Simulation summary

trigonal Ba$_6$Ge in P-31m, #162 | r2SCAN, from the optical spectrum | conduction-electron plasma energy 1.24 eV
maslovite (BiPtTe) | r2SCAN+rVV10, from the optical spectrum | conduction-electron plasma energy 3.89 eV
Sr4NiAu in P21/c | r2SCAN, from the optical spectrum | conduction-electron plasma energy 2.20 eV
cubic PdTe$_2$ in Pa-3, #205, wavelength: 250, thickness: 10 | PBEsol, from the optical spectrum | conduction-electron plasma energy 2.89 eV; vs lab value: PdTe2 (P-3m1): plasma energy = 4.5 eV (in the basal plane, 10 K, infrared reflectivity)